Calculated properties

Task: estimate the LC-ωPBE result for triclinic Zr2TaNb5S12 (P1).
Answer: computed E_gap 5.7 eV

Q: What does r²SCAN give for tetragonal SnTiO3 (P4mm)?
A: The Γ-point frequency of the computational cell's topmost phonon branch is 858.6 cm^-1.

Task: estimate the SCAN result for SrGe2 (R-3m).
Answer: formation energy -0.5 eV/atom

Task: estimate the GGA-PBEsol result for orthorhombic InAl3P2As2 (Pmm2) (remark: without LO-TO splitting).
Answer: maximum zone-center phonon frequency (no LO-TO splitting) 423 cm^-1

Q: What does HSEsol give for Cu2GaAlO4 (P-3m1) (at 4 GPa)?
A: The computed E_gap is 2.9 eV.
In the lab, CuAl0.5Ga0.5O2 (alloy, R-3m) at ambient pressure shows a band gap of 2.84 eV (optical absorption).

Q: What does HSE give for trigonal Co3NiCu8 (P-3m1)?
A: The density of states within about 0.4 eV of the Fermi energy is 0.269 states/eV per atom, the spin polarization around the Fermi energy is -15.78 % and the max. atomic spin moment ms is 2.204 μB.

Q: What does GGA-PBEsol give for tetragonal Ti2ZnGa (P4/mmm)?
A: The average volume per atom is 15 Å³/atom.

Q: What does M08-SO give for rhombohedral As2S2Se (R3m) (same cell size and shape as Sb2S2Se)?
A: The computed smallest direct gap is 3.267 eV.

Task: estimate the GGA-PBEsol result for orthorhombic GaAl2As3 (Imm2) (at p = 1 GPa) (remark: without LO-TO splitting).
Answer: maximum zone-center phonon frequency (no LO-TO splitting) 362 cm^-1

Q: What does RPA@r2SCAN give for Al3Rh2 (P-3m1)?
A: The formation energy is -0.8 eV/atom.

Q: What does TM give for tetragonal SrBe2PAs (I4mm)?
A: The computed smallest direct gap is 0.642 eV.

Q: What does AM05 give for hexagonal ruthenium sesquisilicide (P6_3/mmc)?
A: The average volume per atom is 15 Å³/atom.
As measured, Ru2Si3 (P-4c2) has a volume of 13.47 Å³/atom (diffraction).

Q: What does PET-MAD-S 1.6 (machine-learned potential) give for tetragonal Hf4PtZn (P4/mmm)?
A: The Voigt–Reuss–Hill shear modulus is 45.36 GPa, the E_VRH is 120.8 GPa, the elastic constant C11 is 170.6 GPa, the elastic constant C12 is 84.93 GPa, the elastic constant C13 is 108.5 GPa and the elastic constant C33 is 135.3 GPa.

Q: What does mBEEF give for rhombohedral LaAgSeTe (R-3m)?
A: The computed smallest direct gap is 1.792 eV.

Task: estimate the HISS+SOC result for trigonal BaSr3Al8 (P3m1) (same cell size and shape as BaCa3Al8).
Answer: computed E_gap 0.0 eV

Q: What does r2SCAN+SOC give for tetragonal TaMo4 (I4/m) (+2.4% (001) biaxial strain)?
A: The average volume per atom is 17 Å³/atom.

Q: What does r²SCAN give for orthorhombic Zn3S2Te (Imm2)?
A: The length of lattice vector a is 3.990 Å, the unit-cell edge length b is 11.96 Å, the unit cell dimension c is 5.604 Å, the D_calc is 4.817 g cm⁻³ and the mean nearest-neighbour distance is 2.384 Å.

Task: estimate the GGA-PBEsol result for orthorhombic HfTi2Ga (Pmmm).
Answer: Voigt-Reuss-Hill Poisson ratio ν_VRH 0.308, polycrystalline P-wave velocity 4.726 km/s, isotropic aggregate VS 2.490 km/s and Debye temperature from elastic constants 322.3 K

Q: What does GGA-PBEsol give for monoclinic Sr2HfSnO6 (C2/m) (same cell size and shape as Sr2TiSnO6)?
A: The computed E_gap is 4.8 eV.

Q: What does MACE-MPA-0 (machine-learned potential) give for cubic MgTiAuPt (F-43m)?
A: The Voigt–Reuss–Hill shear modulus is 21.49 GPa, the E_VRH is 61.04 GPa, the Voigt-Reuss-Hill Poisson ratio ν_VRH is 0.420, the polycrystalline P-wave velocity is 3.670 km/s, the isotropic aggregate VS is 1.361 km/s and the Debye temperature from elastic constants is 180.3 K.

Task: estimate the r²SCAN result for cubic ScNi4Ag (F-43m).
Answer: formation energy -0.3 eV/atom

Task: estimate the MACE-MPA-0 (machine-learned potential) result for BaMg2O3 (Immm).
Answer: formation energy -2.7 eV/atom

Q: What does GGA-PBEsol give for tetragonal Zr2AuGa (I4/mmm)?
A: The elastic constant C13 is 117.6 GPa, the elastic constant C33 is 204.1 GPa, the elastic constant C44 is 81.72 GPa, the c-axis Drude plasma frequency is 4.133 eV, the direction-averaged ρλ is 8.645 10⁻¹⁶ Ω m² and the product of resistivity and electron mean free path in the ab plane is 7.058 10⁻¹⁶ Ω m².

Task: estimate the M05 result for wolframite-type nickel molybdate (P2/c) (remark: not the ground state).
Answer: computed E_gap 3.8 eV
As measured, NiMoO4 (P2/c) has a band gap of 1.7 eV (polycrystal, 295 K, optical reflectance edge).